Calculated properties

Within HSEsol, TaIrPtZn [I-4m2] is found to have a calculated band gap of 0.00 eV.
Within r2SCAN+D3(BJ), monoclinic SnZrTiS6 [Cm, no. 8] (-1.6% biaxial strain in the (001) plane) is found to have a total energy per atom referenced to zero strain of 3.444 meV/atom and an average in-plane stress (tensile positive) of -1.618 GPa.
Within optB88-vdW, In4BiSb3 [P-43m] (+2.4% uniaxial strain along [001]) is found to have a volume per atom of 38.3 Å3/atom.
V2W2CN [I-4m2] (on the lattice of Ti2W2CN) was studied in LDA, where its calculated band gap equals 0.00 eV.
Sc2O [P4/nmm] was studied in HSE06 (remark: without LO-TO splitting), where its highest-frequency Γ mode without LO–TO splitting equals 396 1/cm.
rhombohedral Ag3SbTe3 [R3c, no. 161] was studied in HSE06, where its theoretical density equals 6.629 g/cm^3, its average nearest-neighbor distance ⟨d_NN⟩ equals 2.816 Å, its lattice constant a equals 12.60 Å, its c-axis length equals 9.052 Å and its ⟨d_NN⟩ (Te site, 4-fold coordination) equals 2.836 Å.
Within SevenNet-0 (machine-learned potential), cubic Ni7Ru [Fm-3m, no. 225] (remark: without LO-TO splitting) is found to have a highest-frequency Γ mode without LO–TO splitting of 300 1/cm.
Zr3ZnAl2 [P4/mmm] was studied in PBEsol (remark: without LO-TO splitting), where its highest-frequency Γ mode without LO–TO splitting equals 294 1/cm.
Within HSE06, trigonal ordered In0.25Al0.75As0.75P0.25 [P3m1, no. 156] is found to have a calculated min. direct gap of 1.813 eV.
orthorhombic Ru2WNbTa2 [Cmmm, no. 65] (+1.5% uniaxial strain along [001]) was studied in HSE06 (remark: without LO-TO splitting), where its highest-frequency Γ mode without LO–TO splitting equals 241 1/cm.
Within PBEsol, orthorhombic ordered Al2Ge0.5Si0.5O5 [Amm2, no. 38] is found to have a lowest zone-center optical phonon frequency (negative if imaginary) of 162.4 1/cm, a direction-averaged optical dielectric constant of 3.287 and a static refractive index n(0) averaged over directions of 1.813.
CdIn2HfO6 [R3] was studied in MACE-MPA-0 (machine-learned potential), where its C44 equals 44.63 GPa, its Poisson's ratio ν_H in the Hill approximation equals 0.343, its aggregate compressional wave velocity V_P equals 5.287 km s⁻¹, its isotropic aggregate V_S equals 2.588 km s⁻¹ and its Θ_D (elastic) equals 364.5 K.
tetragonal CdLiKTe2 [I-4m2, no. 119] was studied in PET-OMAD-S (machine-learned potential), where its formation energy per atom equals -0.83 eV/atom.
tetragonal AgMn2Nb3 [P4/mmm, no. 123] was studied in PBEsol, where its volume per atom equals 15.1 Å3/atom.
monoclinic ordered In0.25Ga0.25Al0.5Sb0.5As0.5 [Cm, no. 8] was studied in LDA, where its volume per atom equals 26.7 Å3/atom.
Within WC, monoclinic HfMgF6 [C2/m, no. 12] (remark: doubtful) is found to have a reciprocal of the direction-averaged inverse hole effective mass of 3.349 m₀.
trigonal HfAgCsF6 [P312, no. 149] was studied in PBEsol (remark: without LO-TO splitting), where its highest-frequency Γ mode without LO–TO splitting equals 566 1/cm.
trigonal Zr2La3N4 [P-3m1, no. 164] was studied in LDA (VWN)+SOC, where its calculated band gap equals 0.00 eV.
monoclinic NbOClBr2 [C2, no. 5] (-1.6% uniaxial strain along [100]) was studied in r2SCAN+D3(BJ), where its total energy per atom referenced to zero strain equals 0.482 meV/atom and its σ (uniaxial, tension positive) equals -0.392 GPa.
tetragonal V2TaN3 [P4/mmm, no. 123] (on the lattice of TaNb2N3) was studied in PBEsol+DMFT, where its maximum dynamically screened moment of a d shell in the paramagnetic state equals 0.511 μB, its largest instantaneous d-shell moment m_inst equals 1.829 μB and its quasiparticle mass enhancement factor m*/m_b equals 1.488.
Within SOGGA, tetragonal Ir2ZrCa [P4/mmm, no. 123] is found to have a volume per atom of 18.2 Å3/atom.
trigonal Zn2SeCl2 [P-3m1, no. 164] (on the lattice of Zn2SCl2) was studied in rVV10, where its calculated min. direct gap equals 1.170 eV.
tetragonal ZnTi [P4/nmm, no. 129] (on the lattice of TiAg) was studied in HISS, where its lowest zone-center optical phonon frequency (negative if imaginary) equals 99.33 1/cm.
orthorhombic ordered In0.25Al0.75As0.25Sb0.75 [Amm2, no. 38] was studied in r2SCAN, where its lowest zone-center optical phonon frequency (negative if imaginary) equals 48.01 1/cm.
Within r2SCAN, monoclinic ordered In0.5Ga0.25Al0.25Se [C2, no. 5] (+4.5% biaxial strain in the (001) plane) (remark: doubtful: two programs disagree under PBEsol) is found to have an average in-plane stress (tensile positive) of -0.234 GPa.
When SnSSe (alloy, P-3m1) is measured, the band gap is 1.59 eV (nanostructure, diffuse reflectance). SnSSe [I212121] was studied in HSE06, where its calculated band gap equals 2.58 eV.
Within PBEsol, tetragonal Ni2CaP2 [I4/mmm, no. 139] is found to have a DOS near E_F (about ±0.4 eV) of 0.499 states/eV per atom and a highest zone-center phonon frequency of the computed cell of 380.7 1/cm.
monoclinic Mg3BeSeTeS2 [Cm, no. 8] (-1.6% uniaxial strain along [010]) was studied in HSE06, where its calculated band gap equals 3.34 eV.
SnPtS2Te2 [P3m1] (+2% biaxial strain in the (0001) plane, other dimensions held) was studied in r2SCAN+D3(BJ), where its average nearest-neighbor distance ⟨d_NN⟩ equals 2.661 Å, its minimum distance from Te to its nearest neighbors equals 2.673 Å and its d_max from Te to its first coordination shell equals 2.677 Å.
rhombohedral CdGeO3 [R-3, no. 148] (on the lattice of ZnGeO3) was studied in HSE06, where its calculated band gap equals 4.41 eV.
tetragonal ZnRhNiTa [I-4m2, no. 119] was studied in HSE06, where its formation energy per atom equals -0.50 eV/atom.
Within PBEsol, monoclinic SnCd2O4 [C2/m, no. 12] (remark: without LO-TO splitting) is found to have a highest-frequency Γ mode without LO–TO splitting of 625 1/cm.